MACE-MPA-0 (machine-learned potential) gives the (001) surface of TaNO in C2/m (6.4 Å film) a specific surface energy of 1.01 J/m².

PBEsol predicts that ordered SrSe0.75S0.25 in Pm-3m, No. 221 has a mean high-frequency relative permittivity of 5.277, a long-wavelength index of refraction (isotropic average) of 2.297 and an optical anisotropy Δn (ne − no) of 0.000.

PBE predicts that a neutral Cl monovacancy (6-fold site) in MgLi6Cl8 Suzuki phase (30-atom simulation cell) has a total magnetic moment per cell of 1.001 μB and a maximum spin magnetic moment on a single atom of 0.011 μB.

MEAM (force field) gives intermetallic Fe2CoNi3 in C2, No. 5 a G_VRH of 78.44 GPa and a VRH-averaged elastic modulus E of 207.0 GPa.

LDA gives the (010) facet of intermetallic CaSn in Cmcm, No. 63 (d_slab = 5.6 Å) a specific surface energy of 0.51 J/m².

r²SCAN+rVV10 gives an Al substitutional on Pb in massicot (PbO) (substituted fraction x = 1/16) a calculated largest energy gap near the Fermi level of 2.108 eV and a calculated occupied-unoccupied gap of 0.000 eV. In experiments on undoped PbO (β-PbO massicot, orthorhombic, Pbcm), the band gap is 2.7 eV.

PBE+D3(BJ) predicts that a freestanding sheet of tungsten molybdenum sulfide WMo2S6 in Cm, No. 8 (2L) has a cleavage energy Ecl of 0.56 J/m².

PBEsol predicts that the (11-20) facet of indium gallium aluminum antimonide InGaAl2Sb4 in R3m, No. 160 (d_slab = 8.8 Å) has a mean nearest-neighbour (NN) spacing of 2.676 Å, a film thickness measured between the outermost atomic centers of 7.681 Å and a shortest interatomic distance d_min of 2.631 Å.

EAM (force field) predicts that the (10-10) facet of intermetallic CoAg in R-3m, No. 166 (d_slab = 6.3 Å) has a specific surface energy of 1.20 J/m².

PET-OMat-S (machine-learned potential) predicts that the (100) facet of intermetallic Hf2Al3 in Fdd2, No. 43 (d_slab = 9.5 Å) has a specific surface energy of 1.74 J/m².

PBE0@PBE predicts that the (101) facet of hafnium tin oxide HfSnO4 in I41/amd, No. 141 (d_slab = 9.7 Å) has an E_vac − E_CBM of 3.71 eV.

HSE06@PBE gives M'-TaYO4 a calculated largest energy gap near the Fermi level of 5.958 eV and a calculated occupied-unoccupied gap of 5.958 eV. Experiment gives TaYO4 (P2/c) an optical gap of 5.1 eV (at an unstated temperature, from absorption and luminescence, on a powder).

PBEsol predicts that Cs2PbSnBr6 in P4/mmm has a mean atomic volume of 39.2 Å^3/atom.

PBE gives a Ge substitutional (site 2 of 2) in R8 Si in R-3, No. 148 (substituted fraction x = 1/32) a calculated occupied-unoccupied gap of 0.000 eV.

PBE predicts that the (001) facet of Al4GeO8 in C2/m, No. 12 (d_slab = 22.8 Å) has an ionization potential (IP) of 6.58 eV.

rev-vdW-DF2 gives a neutral Ti monovacancy (site 2 of 2) in ordered Zr0.25Ti0.75Si2 in Amm2, No. 38 (36-atom supercell, referenced to the pure elements) (remark: doubtful: it includes the strain energy of another functional's geometry) a defect formation enthalpy ΔHf of 2.74 eV.

HSE06@PBE gives a (11-20) surface slab of gallium phosphide GaP (approx. thickness 8 Å, As instead of the outermost P) a calculated band-gap energy of 2.24 eV.

PBEsol0 gives the (11-20) surface of AuYS2 in P3m1 (11.0 Å film) an ionization potential (IP) of 4.91 eV.

PBE0@PBE gives the (001) facet of monoclinic ZrO2 in P21/c, No. 14 (d_slab = 7.8 Å) a calculated band-gap energy of 6.56 eV. When bulk ZrO2 (P21/c) is measured, the band gap is 5.3 eV.

PBEsol gives the (11-20) facet of intermetallic InAuNiSn in P3m1, No. 156 (d_slab = 8.3 Å) a mean nearest-neighbour (NN) spacing of 2.559 Å, a film thickness measured between the outermost atomic centers of 6.259 Å and a shortest interatomic distance d_min of 2.503 Å.

r²SCAN+rVV10 predicts that a sheet of alpha-GeSe in Pnma (3 layers) has a calculated min. direct gap of 1.300 eV. Experiment gives GeSe (Pnma) a smallest direct gap of 1.52 eV (nanostructure, 4 layers, diffuse reflectance).

PBE predicts that the (11-20) facet of calcium nitride Ca2N in R-3m, No. 166 (d_slab = 5.4 Å) has a specific surface energy of 0.86 J/m².

HSE06 predicts that the (100) facet of ordered InTe0.5S0.5 in Pmn21, No. 31 (d_slab = 4.2 Å) has an ionization potential (IP) of 5.68 eV.

PET-OMAD-S (machine-learned potential) gives intermetallic Au3CuSn4 in C2/m, No. 12 (remark: without LO-TO splitting) a maximum zone-center phonon frequency (no LO-TO splitting) of 204 cm⁻¹.

PBEsol+D3 predicts that the sodium zinc tin oxide Na2ZnSnO4 in C2/m, No. 12 has an electron effective mass of 0.30 m_e.

PBE predicts that the cobalt nickel silicide CoNi2Si6 in I4/mmm, No. 139 has a lattice constant a of 3.824 Å, a unit-cell parameter c of 16.14 Å, a density ρ of 4.853 g/cm3, a mean nearest-neighbour (NN) spacing of 2.324 Å and a shortest interatomic distance d_min of 2.320 Å.

MACE-MPA-0 (machine-learned potential) predicts that TiHfPbSrO6 in I-4, No. 82 has a mean atomic volume of 13.2 Å^3/atom.

PBE predicts that the (10-11) surface of Ni3Au2 in R-3m (9.4 Å film) has a density of states N(E) averaged over approximately EF ± 0.2 eV of 1.366 states/eV per atom, a spin polarisation in the vicinity of the Fermi level of -70.20 % and a maximum spin magnetic moment on a single atom of 0.780 μB.

PBE gives neutral Sb on the Te site (next to 3 Sb) in ScSbSeTe2 in R3m, No. 160 (-1% biaxial epitaxial strain on (0001) (ordered-phase indexing), 35-atom simulation cell, elemental phases as reference) (remark: doubtful: it includes the strain energy of another functional's geometry) a defect formation enthalpy ΔHf of 0.06 eV.

PBEsol gives ordered Ta1.5Nb0.5O5 in Pm, No. 6 a mean atomic volume of 17.2 Å^3/atom.

PBEsol predicts that the indium gallium aluminum arsenide InGaAlAs3 in Pm, No. 6 has an electron effective mass of 0.04 m_e.

vdW-DF-cx predicts that the hafnium vanadium oxide HfVO4 in P21, No. 4 has a net magnetic moment μ of 0.17 μ_B/atom.